DFT results

## Hf2S (P63/mmc, hexagonal), neutral vacancy on the hafnium sublattice, Hf-rich environment, 24 atoms per supercell
PBEsol results
formation energy: 3.1 eV

## Y2AlInN4 (Pmm2, orthorhombic)
PBE results
remark: doubtful
direction-averaged hole mass m_h (harmonic mean): 0.550 m_0

## Ga3PAsSb (Imm2), (010) surface, 8.1 Å film
HSE06 results
EA: 3.7 eV

## MoSSe (P-6m2), neutral Se vacancy, 24-atom cell
HSEsol results
calculated largest gap near E_F: 0.715 eV
calculated E_LUMO − E_HOMO: 0.715 eV
experiment: MoSSe (P3m1): optical gap = 1.68 eV (film, 1 layer, photoluminescence)